Computed values

Compound, Space group, Case, measured, Functional, Remark, Result
MgZn2O3, I-4m2, +2% biaxial strain in the (001) plane, -, PBEsol+U, -, "energy relative to the unstrained cell 2.691 meV/atom; mean in-plane stress, positive in tension 1.887 GPa"
monoclinic ordered Ge0.25Si0.75, No. 9, "[100] axis strained by +3%, remaining dimensions unchanged", -, r2SCAN, -, "density of states within about 0.2 eV of the Fermi level 0.050 states/eV per atom; energy relative to the unstrained cell 9.168 meV/atom; uniaxial stress, positive in tension 5.058 GPa"
BaLa2Hg3, P4/mmm, -, -, HSE06, -, elastic constant C33 65.36 GPa; elastic constant C44 23.37 GPa; Poisson's ratio (Hill average) 0.284; longitudinal speed of sound in a polycrystal 2.809 km/s; transverse speed of sound in a polycrystal 1.543 km/s; elastic Debye temperature 161.3 K
rhombohedral Ca2PtSe, No. 166, -, -, PET-OMat-S+D3(BJ) (machine-learned potential), -, bulk modulus 52 GPa
Pb5S3Te2, I-4m2, -, -, r2SCAN, doubtful, electron effective mass 1.81 electron masses
tetragonal GaAsS4, No. 82, in the unit cell of InAsS4, -, DD-RSH-CAM, -, calculated smallest direct gap 3.963 eV
hexagonal SiS2, No. 182, -, "SiS2 (bulk chain structure of edge-sharing tetrahedra, Ibam): highest zone-centre phonon = 630 cm⁻¹ (Raman)", HSE06, without LO-TO splitting, highest zone-center phonon 641 cm⁻¹
hexagonal ZrNbTiN3, No. 182, -, -, MS-B86bl, -, formation energy -1.12 eV per atom
tetragonal CoPt5Ni2, No. 139, -, -, PBEsol, -, formation energy -0.05 eV per atom
monoclinic ordered Sr2Zn0.5Cd0.5Bi2, No. 8, "biaxial ε∥ = +2.4%, (001) plane", -, MACE-MPA-0 (machine-learned potential), without LO-TO splitting, highest zone-center phonon 129 cm⁻¹
cubic ZrRhAs, No. 216, -, -, PBEsol+DMFT, -, largest lasting moment of a d shell in the paramagnet 0.013 μB; largest instantaneous moment of a d shell 1.192 μB
tetragonal Tl3H2F, No. 139, -, -, HSE06, doubtful: it relaxed to a cell whose proportions differ from the given one's by over 8%, lowest optical phonon at the zone centre (negative if imaginary) -423.3 cm⁻¹
trigonal Li2BaTe2, No. 164, -, -, PBEsol, -, volume 30.3 Å³ per atom
orthorhombic MgZrZn2, No. 38, -, -, PET-OMAD-S (machine-learned potential), -, bulk modulus 75 GPa
tetragonal LiNi2P2, No. 139, -, -, PBEsol, -, density of states within about 0.2 eV of the Fermi level 0.502 states/eV per atom
monoclinic GaAlS2Se, No. 8, +2.4% strain applied along the [010] axis, -, PBEsol, -, calculated smallest direct gap 1.830 eV